Calculated properties

formula  space group  system  theory  remark  result  measured
PbHfO3  Pbam  -  PBE  -  computed direct band gap 2.78 eV  band gap = 3.4 eV (perovskite, optical measurement)
CsCl-type IrAl  -  -  optB88-vdW  -  lattice parameter a 3.016 angstrom  a = 2.983 Å (powder)
YFe3  R-3m  -  vdW-DF2  -  mean atomic volume 16.2 Å3/atom  -
rock-salt rubidium fluoride  -  -  LAK  -  B0 36 GPa  bulk modulus = 27.72 GPa (NaCl structure, 298 K, from single-crystal elastic constants)
CaC2-type strontium dicarbide  -  -  MS2  -  lattice parameter a 4.085 angstrom; c lattice constant 6.789 angstrom  a = 4.12, c = 6.72 Å (CaC2 type)
Rb5Li6B11O22  C2  -  optB88-vdW  -  formation energy from the elements -2.54 eV/atom  -
fluorite cadmium(II) fluoride  Fm-3m  r2SCAN-optimized structure  r2SCAN with spin-orbit coupling, by independent particles and with the shift to HSE06's gap, at 589 nm  -  refr. index 1.60; birefringence 0.000  refractive index = 1.56 (at 589 nm, 298 K)
corundum-type titanium sesquioxide  -  -  r2SCAN+rVV10  -  energy required to separate the solid into free neutral atoms 6.90 eV/atom  cohesive energy = 6.641 eV per atom (heats of formation)
CuAlTe2  I-42d  -  HSE06  -  computed direct band gap 2.22 eV  band gap = 2.06 eV (chalcopyrite, 300 K)
LaPO4  P21/c  -  r2SCAN0  -  computed direct band gap 8.85 eV  optical gap = 8.0 eV (host exciton creation energy near 10 K)
Er3Al5O12  Ia-3d  -  HSEsol  4f levels left out  computed bandgap 6.37 eV  -
defect chalcopyrite mercury selenogallate  -  -  AM05  -  computed direct band gap 0.98 eV  smallest direct gap = 1.95 eV (thiogallate, 300 K, optical)
rhombohedral SbI3  R-3  -  SCAN  -  formation energy from the elements -0.34 eV/atom  formation enthalpy = -100 kJ/mol (298 K)
NaCl-type rubidium bromide  -  -  B3LYP  -  lattice parameter a 7.070 angstrom  a = 6.854 Å (NaCl structure)
C14 LaOs2  -  -  r2SCAN  -  lattice parameter a 5.341 angstrom; c lattice constant 9.314 angstrom  a = 5.419, c = 9.083 Å (MgZn2 type (C14))
spinel ZFO  Fd-3m  -  BEEF-vdW  -  mean atomic volume 11.2 Å3/atom  volume = 10.74 Å³/atom (diffraction)
USi3 (uranium trisilicide)  Pm-3m  -  PBEsol  -  lattice parameter a 3.985 angstrom  a = 4.035 Å (Cu3Au type)
YMnO3  P63cm  -  r2SCAN+D3  -  lattice parameter a 6.097 angstrom; c lattice constant 11.428 angstrom  a = 6.148, c = 11.44 Å (hexagonal)
alpha-Cs3Sb2Cl9  P321  -  SCAN  -  mean atomic volume 33.2 Å3/atom  volume = 33.68 Å³/atom (diffraction)
orthorhombic strontium metaplumbate  Pnma  -  HSE06  -  computed bandgap 1.52 eV  band gap = 1.76 eV (optical)
vysotskite (PdS)  P42/m  -  r2SCAN0  -  lattice parameter a 6.437 angstrom; c lattice constant 6.604 angstrom  a = 6.443, c = 6.623 Å (tetragonal)
CsSCN (caesium thiocyanate)  Pnma  -  vdW-DF3-opt2  -  mean atomic volume 25.3 Å3/atom  volume = 26.31 Å³/atom (diffraction)
Na2Ga2GeS6  Fdd2  -  revPBE+D3  -  lattice parameter a 12.565 angstrom; cell length b 22.222 angstrom; c lattice constant 7.127 angstrom  a = 12.405, b = 22.73, c = 7.274 Å (293 K, diffraction, on the paper's own axes)
L10 PtHg  -  -  SCAN  -  longitudinal sound speed 3.34 km/s; transverse sound speed cT 1.23 km/s; Debye temperature θD 159 K  PtHg (tetragonal, P4/mmm): Debye temperature = 206 K (199Hg Mössbauer recoil-free fraction)
CdIn2S4 (cadmium thioindate)  Fd-3m  r2SCAN-optimized structure  DD-r2SCANH with spin-orbit coupling  -  computed direct band gap 2.79 eV  smallest direct gap = 2.62 eV (300 K, absorption)
fluorite uranium(IV) oxide  -  -  r2SCAN  -  elastic constant C33 371 GPa; elastic constant C44 66.2 GPa; elastic constant C66 66.2 GPa  C44 = 59.7 GPa (experiment of Fritz)
CsCl-type CsBr  Pm-3m  -  SCAN  -  mean atomic volume 39.8 Å3/atom  -
orthorhombic terbium manganite  -  based on the r²SCAN + U crystal structure  r2SCAN+U with independent particles and HSE06's gap  at long wavelengths  refr. index 2.24; birefringence 0.126  -
L12 Pd3Pb  -  -  vdW-DF-cx  -  mean atomic volume 16.6 Å3/atom  volume = 16.16 Å³/atom (diffraction)
BaSm2ZnO5  Pnma  -  revPBE  -  mean atomic volume 15.3 Å3/atom  volume = 14.64 Å³/atom (diffraction)
NaVSi2O6  C2/c  -  BEEF-vdW  -  elastic constant C33 259 GPa; elastic constant C44 61.7 GPa; elastic constant C66 88.4 GPa  -
Dy4GaSbS9  Aea2  r2SCAN-optimized structure  an optimally tuned hybrid  4f levels left out  computed bandgap 3.50 eV  band gap = 2.58 eV (orthorhombic)